At the LDA level, Ba2CoAuN (P4/mmm) shows an electronic DOS in a window of about ±0.2 eV centered on the Fermi energy of 0.481 states/eV per atom.
According to LDA, L10 iron platinum (P4/mmm) (applied [110]–[001] shear of +3%) has an electronic DOS in a window of about ±0.2 eV centered on the Fermi energy of 0.769 states/eV per atom, an average Fermi velocity of 4.354 10⁵ m/s, a spin polarization around the Fermi energy of -13.78 %, a maximum local spin moment of 2.694 Bohr magnetons, an elastic strain energy of 5.336 meV atom⁻¹ and a τ of 4.304 GPa. As measured, FePt (P4/mmm) has an ordered moment of 2.8 μB (for Fe, by neutron diffraction, on a bulk sample).
At the optB88-vdW level, elemental sulfur (R-3m) (at 1.5 GPa) shows an electronic DOS in a window of about ±0.2 eV centered on the Fermi energy of 0.328 states/eV per atom and an average Fermi velocity of 8.201 10⁵ m/s.
At the rSCAN level, WC-type niobium(III) nitride (P-6m2) (at 1.5 GPa) shows an electronic DOS in a window of about ±0.2 eV centered on the Fermi energy of 0.093 states/eV per atom.
At the MS2 level, CGe4Si (P3m1) (biaxial ε_∥ = -3%, (0001) plane) shows an electronic DOS in a window of about ±0.2 eV centered on the Fermi energy of 0.151 states/eV per atom.
At the HSE06 level, NbNi2Si2 (I4/mmm) shows an electronic DOS in a window of about ±0.2 eV centered on the Fermi energy of 0.275 states/eV per atom.
According to LDA, B2 TiAu (Pm-3m) (remark: doubtful) has an electronic DOS in a window of about ±0.2 eV centered on the Fermi energy of 1.763 states/eV per atom.
At the LDA level, Pd3Rh (Pmmn) shows an electronic DOS in a window of about ±0.2 eV centered on the Fermi energy of 2.220 states/eV per atom, a spin polarization around the Fermi energy of -1.36 % and a maximum local spin moment of 0.420 Bohr magnetons.